AsIMg2 in R3m, +3% isotropic strain within the (0001) plane by HSE06@PBE → computed band gap 1.42 eV
CoGe2Pd in P21 by LDA → formation energy -0.24 eV per atom
wurtzite aluminum monophosphide, same cell size and shape as GaP by GW (G0W0 from PBE) → computed band gap 2.82 eV [measured: unstrained AlP (zincblende, F-43m): band gap = 2.45 eV (298 K, indirect)]
CsTlF3 in Pm-3m by SevenNet-0 (machine-learned potential) → bulk modulus 39 GPa
Ca2O6SnTi in P4/mmm by PBEsol → hole mass (harmonic mean over directions) 1.148 m_e
GeIr2Si in P21 by PBE → volume 14.3 Å³ per atom
Ga2InSb3 in Imm2 by PBE+D3(BJ) → volume 31.1 Å³ per atom
Al5GaN6 in P31m, +2% biaxial (11-20) strain at constant perpendicular cell length by RPBE+D3 → computed smallest direct gap 3.363 eV
BPt3 in Pnma by SCAN (remark: doubtful: it includes the strain energy of another functional's geometry) → formation energy -0.18 eV per atom
La2O6RuSc in Fm-3m by PBE → net magnetic moment 0.10 μB per atom
Pb2GaNbO6 in P4/mmm, -0.5% biaxial strain in the (100) plane by PBE (remark: doubtful) → mean electron effective mass 0.41 electron masses
CoLi3Ni4O8 in C2/m by PBE+U → lattice constant a 10.12 Å, lattice constant b 5.804 Å, lattice constant c 5.805 Å, β of the conventional cell 125.0 °
NbSSe in P-6m2 by PBE → computed band gap 0.00 eV
GeTa in F-43m by MACE-MPA-0 (machine-learned potential) (remark: doubtful: the cell is unstable against strain in DFT) → elastic constant C11 81.39 GPa, elastic constant C12 73.50 GPa, elastic constant C44 -26.12 GPa
Ag4Br5Na in C2/m, +2.4% isotropic strain within the (001) plane by GFN1-xTB (tight binding) → energy relative to the unstrained cell 3.914 meV/atom, mean in-plane stress, positive in tension 1.057 GPa
Nb2SeTe3, 2D sheet, uniaxial ε = -0.8% along the shortest lattice translation by PW91 → computed band gap 0.00 eV
NiPt3Si4 in Pm, +3% biaxial strain in the (100) plane by PBE → longest distance from Ni to its first shell of neighbours 3.014 Å, strain normal to the (100) plane -2.436 %
tantalum(V) oxide (Ta2O5) in Pmmn, -0.5% isotropic strain within the (001) plane by CHGNet 0.3.0 (machine-learned potential) → energy relative to the unstrained cell 1.071 meV/atom, mean in-plane stress, positive in tension -2.349 GPa
AlGa5N6 in R3 by GFN1-xTB (tight binding) → shear modulus (Hill average) 51.98 GPa, Young's modulus (Hill average) 132.4 GPa, elastic constant C11 174.2 GPa, elastic constant C12 64.72 GPa, elastic constant C13 50.31 GPa, elastic constant C33 199.1 GPa
AlGaP2 in R3m, same cell size and shape as GaAlAs2 by PBEsol (remark: without LO-TO splitting) → highest zone-center phonon frequency 376 cm⁻¹
Ta5W3 in P2/m, shear strain of +3% between the [001] and [010] directions by r2SCAN → mean distance to the nearest neighbour 2.749 Å, shortest distance from Ta to its first shell of neighbours 2.738 Å, longest distance from Ta to its first shell of neighbours 3.326 Å
GeO4Ti in Cmmm, -1.6% isotropic strain within the (001) plane by PBE → lattice constant a 6.374 Å, lattice constant b 6.401 Å, lattice constant c 2.949 Å, density 5.092 g/cm³, mean distance to the nearest neighbour 1.922 Å, shortest distance from Ti to its first shell of neighbours 1.946 Å
O3-type sodium thiochromite, -1% isotropic strain within the (0001) plane by PBEsol → volume 17.2 Å³ per atom [measured: unstrained NaCrS2 (R-3m): volume = 17.67 Å³/atom (4 K, diffraction)]
Ge2NiSi2Ti in C2 by PBEsol → shortest distance from Ti to its first shell of neighbours 2.547 Å, longest distance from Ti to its first shell of neighbours 2.782 Å